DFT results

Within r2SCAN, orthorhombic tricalcium dinitride (Pbcn) is found to have a V/N of 17.3 A^3/atom.
A (010) slab of orthorhombic Rb$_9$Sc$_8$O$_{16}$ (Cmmm) was studied in r2SCAN+rVV10, where its γ$_{surf}$ equals 0.07 J/m².
Within HSE06, hexagonal beryllia (P6$_3$mc) is found to have a theoretical energy gap of 9.50 eV. Experimentally, BeO (wurtzite, P63mc) has a band gap of 10.6 eV.
Within r2SCAN+rVV10, rhombohedral ordered CaSe$_{0.5}$S$_{0.5}$ (R$\bar{3}$m) is found to have a calculated density of 3.27 g cm⁻³, an energy above the convex hull of competing phases of 7 meV/atom and a cohesive energy of 4.95 eV atom⁻¹.
Within r2SCAN, Mg9W12(OH)2S24IBr9Cl6 (P3) is found to have a calculated density of 4.90 g cm⁻³, an energy above the convex hull of competing phases of 22 meV/atom and a cohesive energy of 4.60 eV atom⁻¹.
rhombohedral Ca$_4$Ga$_2$As$_2$Te$_3$ (R$\bar{3}$m) was studied in r2SCAN+rVV10, where its calculated density equals 4.58 g cm⁻³, its energy above the convex hull of competing phases equals 62 meV/atom and its cohesive energy equals 3.94 eV atom⁻¹.
Within r2SCAN+rVV10, cubic indium sulphide (Ia$\bar{3}$) is found to have a V/N of 22.8 A^3/atom. In the lab, In2S3 (R-3c) shows a volume of 21.83 Å³/atom (diffraction).
Within r2SCAN, the (01-14) surface of V5B12 (R-3m) is found to have a γ$_{surf}$ of 3.23 J/m².